Computed values

Pt4GeSi3 in R3m
functional: PET-OMat-S (machine-learned potential)
remark: without LO-TO splitting
top zone-centre optical mode: 308 cm-1

CoNiAl4 in P4/nmm
functional: DFT-PBE
enthalpy of formation: -0.37 eV atom⁻¹

nickel
functional: DFT-PBEsol
density of states at the Fermi level: 1.676 states/eV per atom
avg. Fermi velocity vF: 2.899 10⁵ m/s
spin polarization around the Fermi energy: -80.50 %
max. atomic spin moment ms: 0.628 μ_B
observed: ordered moment 0.6 μB (for Ni, reduced to saturation at 0 K)

ScTiN2 in P4/mmm, at 10 GPa
functional: PET-OMat-S (machine-learned potential)
average volume per atom: 10.1 Å3/atom